First-principles data

PBE run on platinum manganese in No. 123, +3% isotropic strain within the (001) plane finished: net moment = 0.00 μB per atom
PET-OMat-S (machine-learned potential) run on NaH in Fm-3m (remark: without LO-TO splitting) finished: top optical phonon = 469 cm⁻¹ [experimental value: highest zone-centre phonon = 500.3 cm⁻¹ (powder, zone-centre TO phonon)]
r2SCAN run on SnGeO4 in No. 113 finished: energy of formation = -1.84 eV per atom
r2SCAN+rVV10 run on tetragonal PbTiO3 in P4mm (remark: doubtful: it relaxed to a cell whose proportions differ from the given one's by over 8%) finished: theoretical smallest direct gap = 2.614 eV
SevenNet-0 (machine-learned potential) run on SiGe in No. 1, under 5 GPa (remark: doubtful) finished: volume = 19.2 Å³ per atom
MACE-MPA-0 (machine-learned potential) run on NbCrCN in P3m1 finished: bulk modulus = 268 GPa
PBE run on BaSrZr2O6 in No. 38, +1.5% isotropic strain within the (010) plane finished: longest distance from O to its first shell of neighbours = 2.163 Å, strain normal to the (010) plane = -0.984 %
PBEsol run on zinc telluride finished: lattice constant a = 6.064 Å, density = 5.747 g/cm³, mean distance to the nearest neighbour = 2.626 Å, shortest distance from Te to its first shell of neighbours = 2.626 Å, longest distance from Te to its first shell of neighbours = 2.626 Å [experimental value: a = 6.104 Å (cubic, 300 K), density = 5.72 g/cm³ (zincblende, 300 K)]
HSE06@PBE run on Ga3AlO6 in No. 8, [010] axis strained uniaxially by +1.6% finished: theoretical smallest direct gap = 4.118 eV [experimental value: Al0.5Ga1.5O3 (alloy, monoclinic beta, C2/m): band gap = 5.15 eV (film, XPS energy loss onset)]
rSCAN run on tausonite (strontium titanate), under 5 GPa finished: theoretical smallest direct gap = 2.625 eV [experimental value: SrTiO3 (cubic perovskite, Pm-3m) at ambient pressure: smallest direct gap = 3.77 eV (single crystal, 300 K, spectroscopic ellipsometry)]
PBEsol run on LaSi2NbO8 in No. 119, in the YSi2NbO8 lattice (remark: doubtful) finished: mean electron mass = 2.23 electron masses
LDA run on LiPtAuGa in No. 216 finished: theoretical band gap = 0.00 eV
MACE-MPA-0 (machine-learned potential) run on orthorhombic perovskite barium titanate, -3% isotropic strain within the (010) plane finished: energy relative to the unstrained cell = 24.31 meV/atom, mean in-plane stress, positive in tension = -10.40 GPa
MACE-MPA-0 (machine-learned potential) run on HfNbC2 in Imma finished: bulk modulus = 303 GPa
PBE run on SnPbTeSe in No. 8 (remark: doubtful) finished: hole mass (harmonic mean over directions) = 0.118 m_e
WC run on CdSeMoO6, 2D slab, under an in-plane biaxial strain of -1.5% finished: electron affinity = 5.39 eV
PBE0@PBE run on tungsten disulfide, 2D slab finished: electron affinity = 3.33 eV
LDA run on In2AlP2As in No. 156 finished: volume = 24.0 Å³ per atom
SevenNet-l3i5 (machine-learned potential) run on hafnium germanate in No. 65, (001)-plane biaxial strain: +3%, cell clamped out of plane (remark: without LO-TO splitting) finished: top optical phonon = 684 cm⁻¹
PBE+U run on GdIrC4 in No. 55 finished: energy of formation = 0.36 eV per atom
PBEsol run on Ba2CdTeS6 in No. 87, under 1.5 GPa finished: volume = 24.9 Å³ per atom
PET-OMat-S (machine-learned potential) run on Ru2Co2Cu3Al7 in No. 99, +0.8% isotropic strain within the (001) plane finished: volume = 13.0 Å³ per atom
PBEsol run on Zn4CI4 in No. 139 finished: density = 6.642 g/cm³, mean distance to the nearest neighbour = 2.591 Å, lattice constant a = 4.970 Å, lattice constant c = 15.81 Å, mean distance from the Zn site to its first shell of neighbours = 2.335 Å
PBE+D3(BJ) run on Sb16Te3 in No. 166 finished: lattice constant a = 4.318 Å, lattice constant c = 106.6 Å, density = 6.748 g/cm³, mean distance to the nearest neighbour = 2.961 Å, shortest distance from Te to its first shell of neighbours = 3.018 Å, longest distance from Te to its first shell of neighbours = 3.150 Å [experimental value: a = 4.282, c = 108.702 Å (powder, 90 K, diffraction)]
PBE run on CsCl-type ZrNi finished: density = 7.551 g/cm³, mean distance to the nearest neighbour = 2.777 Å, lattice constant a = 3.207 Å, mean distance from the Ni site to its 8 nearest neighbours = 2.777 Å
PBEsol run on K2Sb2Al2O7 in P-3m1 finished: volume = 17.2 Å³ per atom [experimental value: volume = 17.00 Å³/atom (293 K, diffraction)]
WC run on NbMoN2 in No. 187 (remark: doubtful: it includes the strain energy of another functional's geometry) finished: energy of formation = -0.89 eV per atom
r2SCAN run on As2GaAlN4 in No. 156, in the In2GaAlN4 lattice finished: theoretical band gap = 0.00 eV
PBE+D3 run on Al10P8SbAs in No. 6, in the Ga10P8SbAs lattice finished: hole mass (harmonic mean over directions) = 0.319 m_e
AM05 run on FeCoPt2 in No. 119, in the FeCoNi2 lattice finished: density of states within about 0.2 eV of the Fermi level = 1.169 states/eV per atom, mean Fermi velocity = 2.725 10⁵ m/s, spin polarisation near the Fermi level = 5.15 %, largest spin moment on one atom = 2.325 μB
PBE run on potassium tetrafluoropalladate(II) in No. 139, in the K2NiF4 lattice finished: mean distance to the nearest neighbour = 2.214 Å, mean distance from the Pd site to its 6 nearest neighbours = 2.092 Å
LDA run on magnesium tantalate in No. 113 finished: mean electron mass = 1.20 electron masses